Computed values

DFT-PBEsol run on fluorite-type SrCl2 (Fm-3m), +2% biaxial strain in the (001) plane, other dimensions held finished: lowest Γ-point phonon frequency excluding acoustic modes (imaginary reported as negative) = 125.6 cm⁻¹, orientationally averaged electronic relative permittivity ε_r,∞ = 2.957, static refractive index n(0) averaged over directions = 1.720, Δn (n_e − n_o) = -0.004; vs lab value: unstrained SrCl2 (Fm-3m): refractive index = 1.65 (at 589 nm); unstrained SrCl2 (fluorite, Fm-3m): electronic permittivity = 2.72
DFT-PBEsol run on Sr2ZrSnO6 (I4/m), +1.5% biaxial strain in the (100) plane, other dimensions held (remark: doubtful) finished: m_e* = 0.49 m0
GW (G0W0 from PBE) run on Bi2O2Se (I4/mmm, no. 139) finished: calculated band-gap energy = 1.1 eV
DFT-PBEsol run on NbV3O8 (P2/m), +2.4% shear strain between [100] and [010] finished: density of electronic states g(E) within roughly 0.4 eV on either side of the Fermi level = 0.496 states/eV per atom, spin polarization around the Fermi energy = 82.55 %, largest on-site spin moment = 1.060 Bohr magnetons, elastic strain energy = 2.103 meV atom⁻¹, shear stress τ = 2.740 GPa
DFT-r2SCAN run on cuprite (Cu2O) finished: calculated band-gap energy = 0.8 eV; vs lab value: band gap = 2.2 eV (cuprite)
DFT-PBEsol run on Zn4Hg2Se3Te3 (P3m1, no. 156) finished: ΔE_f = -0.4 eV per atom
DFT-PBEsol run on europium platinum aluminum germanide (EuPtAlGe2) (Imm2, no. 44) finished: volume per atom = 19 Å3/atom
GFN1-xTB (tight binding) run on tin lead silicide (Sn2PbSi5) (Pm, no. 6), +3.6% equibiaxial strain in (001) finished: elastic strain energy = 23.49 meV atom⁻¹, average in-plane stress (tensile positive) = 3.852 GPa
PBE+D3(BJ) run on MoWSe3Te (P3m1, no. 156), -3% strain applied along the [1-100] axis finished: elastic strain energy = 10.83 meV atom⁻¹, uniaxial stress σ (positive in tension) = -5.600 GPa
PET-OMat-S (machine-learned potential) run on Ca-Sn-Pb compound CaSn2Pb (P4/mmm, no. 123) (remark: without LO-TO splitting) finished: top zone-centre optical mode = 162 cm⁻¹
PET-OMAD-S (machine-learned potential) run on ZrSc2As2Se2 (Pmmm, no. 47) (remark: without LO-TO splitting) finished: top zone-centre optical mode = 273 cm⁻¹
DFT-PBE run on niobium arsenide (NbAs) (I41md, no. 109), -1.2% equibiaxial strain in (001) finished: lowest Γ-point phonon frequency excluding acoustic modes (imaginary reported as negative) = 145.4 cm⁻¹
DFT (LDA) run on Si2CSn (R3m, no. 160) finished: volume per atom = 16 Å3/atom
PET-MAD-S 1.6 (machine-learned potential) run on AlBN2 (Cm, no. 8), +0.8% equibiaxial strain in (100) finished: volume per atom = 9 Å3/atom
DFT-PBEsol run on CdAlInTe4 (I-4), at 1 GPa finished: calculated direct band gap = 1.123 eV
PET-OMAD-S (machine-learned potential) run on Nb5Si3 (P63/mcm), at 6 GPa finished: volume per atom = 15 Å3/atom; vs lab value: Nb5Si3 (I4/mcm) at ambient pressure: volume = 16.03 Å³/atom (diffraction)
revPBE run on Ni2Pd3VSiGe2 (Pm, no. 6), -1.2% equibiaxial strain in (001) finished: total magnetic moment per atom = 0.2 μB/atom
DFT-r2SCAN run on rubidium vanadium fluoride (RbV3F10) (Pmma, no. 51) finished: total magnetic moment per atom = 0.0 μB/atom
DFT-r2SCAN run on Pd-Al-Sn compound Pd4Al3Sn (R3, no. 146) finished: volume per atom = 15 Å3/atom
DFT-PBE run on lanthanum lutetium oxide (LaLuO3) (P3m1, no. 156), +2.4% equibiaxial strain in (0001) (remark: without LO-TO splitting) finished: top zone-centre optical mode = 517 cm⁻¹
DFT-PBEsol run on trigonal Se (P3121, no. 152) (remark: doubtful: it relaxed to a cell whose proportions differ from the given one's by over 8%) finished: calculated band-gap energy = 0.4 eV; vs lab value: band gap = 1.8 eV (grey (trigonal))
SevenNet-0 (machine-learned potential) run on ordered CdS0.25Se0.75 (Pm, no. 6) finished: ΔE_f = -0.6 eV per atom
PBEsol+D3(BJ) run on HgCdSeTe (I-4m2) (remark: doubtful: it includes the strain energy of another functional's geometry) finished: relative energy E_rel (reference: Pmm2 ordering) = -0.973 meV atom⁻¹
MACE-MPA-0 (machine-learned potential) run on CdZnGeO3 (P4mm, no. 99) (remark: doubtful: it includes the strain energy of another functional's geometry) finished: ΔE_f = -1.0 eV per atom